DFT results

* Y4BSe3 [Cmmm]: hybrid DFT (HSE06) volume 22.9 Å3/atom
* RbBrF [I4/mmm, tetragonal]: PET-MAD-S 1.6 (machine-learned potential) volume 26.7 Å3/atom
* Lu4PdPt3Si4 [C2, monoclinic]: DFT (r2SCAN) volume 19.2 Å3/atom
* AuSb [R-3m, rhombohedral]: SevenNet-0 (machine-learned potential) volume 24.1 Å3/atom
* Hf2Ta2C3 [C2/m, monoclinic]: DFT (r2SCAN) volume 13.3 Å3/atom
* rhombohedral DyOF: DFT (r2SCAN) volume 13.3 Å3/atom
* chalcopyrite BeSiAs2 [I-42d, tetragonal]: MACE-MPA-0+D3(BJ) (machine-learned potential) volume 18.7 Å3/atom
* ScInS3 [Cmc2_1, orthorhombic]: rVV10 volume 23.8 Å3/atom
* Pb4CdS5 [I4/m, tetragonal]: DFT (r2SCAN) volume 25.5 Å3/atom
* Zr3Ni4Ge4 [Immm, orthorhombic]: MACE-MPA-0 (machine-learned potential) volume 15.3 Å3/atom
* Ba4SSe3 [R-3m, rhombohedral]: DFT-PBEsol volume 34.2 Å3/atom
* Zr2IrP [P2_1/m, monoclinic]: DFT (r2SCAN) volume 18.2 Å3/atom
* SrRhGa [P4/nmm, tetragonal]: PET-OMAD-S (machine-learned potential) volume 23.0 Å3/atom
* Ta2Ni3PdAu2 [C222, orthorhombic]: SevenNet-0 (machine-learned potential) volume 14.6 Å3/atom
* Sr2CaV2O7 [Amm2, orthorhombic]: DFT (r2SCAN) volume 12.0 Å3/atom
* NbCuTe2 [P21/m]: DFT-PBEsol volume 21.6 Å3/atom
* Ir5Rh4 [I4/mmm, tetragonal]: PET-MAD-S 1.6 (machine-learned potential) volume 14.0 Å3/atom
* MnRh2Si [I4/mmm, tetragonal]: PET-OMat-S (machine-learned potential) volume 13.3 Å3/atom
* La6IrCo [R-3, rhombohedral]: PET-OMat-S (machine-learned potential) volume 34.2 Å3/atom
* Pd3NiCu2 [P4/mmm, tetragonal]: DFT-PBEsol volume 12.9 Å3/atom
* ErMn2Si2 [I4/mmm, tetragonal]: PET-OMat-S (machine-learned potential) volume 15.4 Å3/atom
* Ba2SrIn2As4 [C2/m, monoclinic]: DFT-PBEsol volume 29.1 Å3/atom
* Pd3Pb [R-3m, rhombohedral]: MACE-MPA-0 (machine-learned potential) volume 17.5 Å3/atom [measured: Pd3Pb (Pm-3m): volume 16.16 Å³/atom (diffraction)]
* SrPtCuAs2 [P4/nmm, tetragonal]: PET-MAD-S 1.6 (machine-learned potential) volume 19.6 Å3/atom